How well do first-principles methods describe cubic Laves phase HfMo2?

Volume: lab: 18.13 Å³/atom (diffraction); 17.93 Å³/atom (diffraction); 17.97 Å³/atom (diffraction) | calculated: revPBE 18.33 Å³/atom; r²SCAN+D4 17.84 Å³/atom; PBE0 17.8 Å³/atom; LDA 17.17 Å³/atom; optB88-vdW 17.98 Å³/atom; r²SCAN+rVV10 17.8 Å³/atom; vdW-DF2 19.1 Å³/atom; revTPSS 17.63 Å³/atom; HSE06 17.77 Å³/atom; PET-MAD (a learned potential that was trained on r²SCAN), at its own relaxed structure and not DFT's 17.83 Å³/atom; PET-OMat (a learned potential that was trained on PBE), at its own relaxed structure and not DFT's 18.05 Å³/atom; PBEsol 17.53 Å³/atom; r2SCAN 17.94 Å³/atom; revPBE+D3 17.4 Å³/atom
Lattice constant a: lab: 7.555 Å (η, MgCu2 type); 7.56 Å (C15 Cu2Mg type); 7.562 Å (MgCu2 type) | calculated: RPBE 7.617 Å; optB88-vdW 7.557 Å; LDA 7.442 Å; rVV10 7.62 Å; PBE+D3 7.505 Å; revTPSS 7.507 Å; PBEsol 7.493 Å; HSE06 7.506 Å; r²SCAN0 7.522 Å; HSE06+D3 7.432 Å; r2SCAN 7.549 Å; PBE 7.571 Å; r²SCANh 7.534 Å; PBE0 7.531 Å
Formation energy: lab: -19.2 kJ/mol, or -0.06633 eV/atom (formation enthalpy, powder, high-temperature direct synthesis calorimetry) | calculated: r²SCAN0 -0.158 eV/atom; PET-OMat (a learned potential that was trained on PBE), at its own relaxed structure and not DFT's -0.161 eV/atom; revPBE+D3 -0.114 eV/atom; PBE -0.163 eV/atom; BLYP -0.173 eV/atom; PBE0 -0.155 eV/atom; LDA -0.155 eV/atom; BEEF-vdW -0.153 eV/atom; r²SCAN+rVV10 -0.163 eV/atom; r2SCAN -0.166 eV/atom; PBE+D3 -0.139 eV/atom; MACE-MPA-0 (machine-learned potential) -0.177 eV/atom; HSE06 -0.153 eV/atom; PBEsol -0.159 eV/atom